First-principles data

Formula & Space group & System & Functional & Volume [Å³ per atom] & experiment \\
\hline
Lu$_5$Re$_2$C$_7$ & Cmmm & - & r²SCAN & 13.3 & - \\
Al$_2$CO & Pna2$_1$ & - & r²SCAN & 11.1 & - \\
NaHSe & R-3m & - & r2SCAN+rVV10 & 18.8 & - \\
La$_2$Hg$_6$Cd$_8$Zn$_3$ & R-3m & NSP calculation & r²SCAN & 21.9 & - \\
Rb$_2$HgO$_2$ & I4/mmm & - & HSE06 & 24.9 & volume 24.20 Å³/atom (diffraction) \\
CaSnI$_4$ & Pmm2 & - & HSE06+D3 & 39.2 & - \\
KMgRhF$_6$ & Pna2$_1$ & - & rev-vdW-DF2 & 13.8 & - \\
hexagonal LiZnSb & - & - & r²SCAN & 20.2 & - \\
Ag$_3$GaBr$_2$Cl$_4$ & P31m & - & r2SCAN+D4 & 30.6 & - \\
Sm2OSeF2 & P63/m & - & r²SCAN & 17.1 & - \\
CaCuBeSi$_2$ & I-4m2 & - & r2SCAN+rVV10 & 15.4 & - \\
RaAu$_2$ & I4$_1$/amd & - & r²SCAN & 30.6 & - \\